Formula	Space group	Case	Functional	Remark	Result
hexagonal AcFe9Si4	No. 194	-	DFT (r2SCAN)	-	bulk modulus 125 GPa
double perovskite Ba2CaTeO6(100) slab	-	-	DFT (r2SCAN)	-	surface energy σ 1.2 J m⁻²
Rh2Au2Hg2Cd3	Cmmm	(010) surface	RPBE	on (010), nearest to Rh	DFT-RPBE energy of side-by-side O2 dissociation products 0.45 eV
rhombohedral TlYSe2	No. 166	-	DFT (r2SCAN)	-	cell volume per atom 29 A^3/atom
triclinic KAg23Ni7AuF48	No. 2	-	r²SCAN+U	the magnetic order is undecided	largest atom-resolved magnetic moment 1.73 Bohr magnetons; magnetization 0.05 T
orthorhombic CaCu2O4	No. 68	-	DFT (r2SCAN)	-	bulk modulus 75 GPa
Zr5Al13Ge2	Immm	(100) surface	DFT (r2SCAN)	-	surface energy σ 1.7 J m⁻²
monoclinic BiNbO4	No. 13	ion: O, by: vacancy, directions: 3	r²SCAN (on a learned potential's structures, which DFT didn't relax again where its forces were small, with any size correction from that potential's own relaxations)	here with no correction for the supercell's size	migration barrier Em for 3D O diffusion by the vacancy mechanism 1.71 eV
tetragonal Cu2In2Sn	No. 139	-	DFT (r2SCAN)	-	cell volume per atom 19 A^3/atom
cubic Nd3AlBr3	No. 221	-	r²SCAN+rVV10	-	modulus of elasticity in shear 30 GPa; Young's modulus of elasticity 76 GPa
monoclinic Li2CdSnS4	No. 12	-	HSE06+D3	-	net magnetic moment μ 0.0 μB per atom
GaIr2O6	P321	-	DFT (r2SCAN)	-	bulk modulus 255 GPa
Pd5Au4In	Cmmm	(100) surface	DFT (r2SCAN)	-	surface energy σ 1.4 J m⁻²
tetragonal AgMg2GaSe4	No. 121	-	DD-r²SCANH with spin-orbit coupling	-	calculated bandgap energy 3.0 eV
monoclinic HfMo7(111) slab	No. 12	-	DFT (r2SCAN)	-	surface energy σ 3.1 J m⁻²
orthorhombic Mg2ScO2(BO3)	No. 55	-	hybrid DFT (HSE06)	-	calculated direct gap Eg^dir 5.58 eV
Pd2MnIn	Fm-3m	-	DFT (r2SCAN)	-	cell volume per atom 16 A^3/atom
tetragonal Fe13Co3(112) slab	No. 123	-	DFT (r2SCAN)	-	surface energy σ 2.8 J m⁻²
rhombohedral Bi17Se2	No. 166	-	r²SCAN+rVV10	-	Wulff-shape surface energy Σγ_hkl A_hkl/ΣA_hkl 0.39 J m⁻²; relative area of the most exposed facet family in the Wulff construction 33 %; equilibrium crystal shape (ECS) flatness 1.45; elongation ratio of the Wulff shape 1; ECS sphericity 0.88; 5 nm particle formation energy 0.051 eV/atom
orthorhombic ordered ZnBeSe1.5S0.5	No. 31	-	HSE06 with spin-orbit coupling where it matters, averaged at 300 K, over all directions	-	⟨mh*⟩ (HSE06) 0.66 m_e
rhombohedral CsAlW2O8	No. 166	-	DD-r²SCANH with spin-orbit coupling	-	excess of the smallest direct bandgap over the fundamental bandgap at the DD-r2SCANH level 0.00 eV
tetragonal PbO	No. 129	-	DD-r²SCANH with spin-orbit coupling	-	excess of the smallest direct bandgap over the fundamental bandgap at the DD-r2SCANH level 0.70 eV
trigonal HfTa2Co2CuInSn2(11-20) slab	No. 156	non-spin-polarized	DFT (r2SCAN)	-	work function Φ 4.4 eV
monoclinic Hf15SnGe16	No. 8	Sn at infinite dilution	DFT (r2SCAN)	with the Sn on Ge	dopant heat of solution ΔH_sol 1.19 eV; E_sol(dopant) at the solubility limit 1.19 eV; dopant relaxation volume 8.5 Å3; vacancy–solute binding energy Eb 0.55 eV
cubic ZrCoBi(100) slab	No. 216	non-spin-polarized	DFT (r2SCAN)	-	surface energy σ 1.7 J m⁻²
rhombohedral CsPt2Te3	No. 166	-	r²SCAN+rVV10	-	calculated density 7.72 g cm⁻³; formation energy with respect to competing phases -35 meV per atom; cohesive energy 4.10 eV/atom
trigonal ordered Ge0.25Si0.75(01-11) slab	No. 164	-	r²SCAN+rVV10	may be polar	surface energy σ 1.4 J m⁻²
orthorhombic ordered Sc0.25Al0.75N	No. 65	-	DFT (r2SCAN)	-	net magnetic moment μ 0.0 μB per atom
monoclinic Ca7CdZn16Sb16(20-1) slab	No. 12	-	DFT (r2SCAN)	-	surface energy σ 0.5 J m⁻²
KGd3O2NI3	C2/m	site: Gd3	PBEsol ΔSCF, scaled to measurement	-	estimated position of the lowest-energy 4f–5d absorption of trivalent cerium 2.62 eV
hexagonal AlB2	No. 191	-	r²SCAN+rVV10	-	net magnetic moment μ 0.0 μB per atom
rhombohedral NaSc3Ga4Hf2N10	No. 160	-	DFT (r2SCAN)	-	bulk modulus 173 GPa